Simulation summary

1. Mn6Ge2P (P-62m, hexagonal), ferromagnetically ordered: DFT (r2SCAN) (remark: doubtful: it relaxed to a cell whose proportions differ from the given one's by over 8%) energy of formation -0.35 eV per atom
2. SrPtAl (P213, cubic): DFT-PBEsol energy of formation -0.81 eV per atom
3. 2H-tantalum disulfide (P63/mmc, hexagonal): rVV10 energy of formation -1.15 eV per atom [experiment: formation enthalpy -354 kJ/mol, or -1.223 eV/atom (powder, Kubaschewski's thermochemical tables)]
4. PdCuIn (P-6m2, hexagonal): DFT-PBEsol energy of formation -0.24 eV per atom